{"formula": "Sb2SeTe2", "sg": "No. 160", "case": "[11-20] axis strained by +2%, remaining dimensions unchanged", "xc": "r2SCAN+D3(BJ)", "remark": "doubtful: the k-points may have missed a band edge, or a crossing of bands", "calculated E_g [eV]": 0.53, "expt.": "unstrained Sb2SeTe2 (R-3m): band gap = 0.34 eV (296 K, optical transmission)"}
{"formula": "Pt3CoZr4Si4", "sg": "No. 6", "xc": "PBE", "calculated E_g [eV]": 0.00}
{"formula": "Sn3S2Se4", "sg": "R3", "case": "at 0.5 GPa", "xc": "RPBE+D3(BJ)", "calculated E_g [eV]": 0.54}
{"formula": "Al5PtCo2Ru2", "sg": "No. 99", "case": "[001] axis strained uniaxially by +2.4%", "xc": "PBE", "calculated E_g [eV]": 0.00}
{"formula": "HgRbF3", "sg": "No. 221", "xc": "LDA", "calculated E_g [eV]": 0.35}
{"formula": "Zr2BiNaO6", "sg": "No. 146", "case": "(10-10)-plane biaxial strain: +2%", "xc": "HSE06@PBE", "calculated E_g [eV]": 4.72}
{"formula": "Rb6ClBr5", "sg": "No. 12", "case": "(100)-plane biaxial strain: +0.5%", "xc": "LDA", "calculated E_g [eV]": 3.86}
{"formula": "ZrHfO3Te", "case": "2D sheet, uniaxial strain of +2% parallel to the shortest primitive vector", "xc": "LDA", "calculated E_g [eV]": 0.88}
{"formula": "PtZrSi", "sg": "No. 93", "case": "[100] axis strained uniaxially by -0.5%", "xc": "PBE", "calculated E_g [eV]": 0.00}
{"formula": "molybdenum sulfide selenide", "sg": "No. 12", "case": "(100)-plane biaxial strain: -2%", "xc": "PBE+D3(BJ)", "calculated E_g [eV]": 0.81, "expt.": "MoSeS (Janus 1H monolayer, P3m1): optical gap = 1.75 eV (monolayer, 77 K, photoluminescence)"}
{"formula": "SnHfCl8", "sg": "No. 3", "case": "[100] axis strained uniaxially by -4.5%", "xc": "PBE0@PBE", "calculated E_g [eV]": 4.62}
{"formula": "ZrAl2PbO6", "sg": "No. 155", "xc": "HSE06@PBE", "calculated E_g [eV]": 3.60}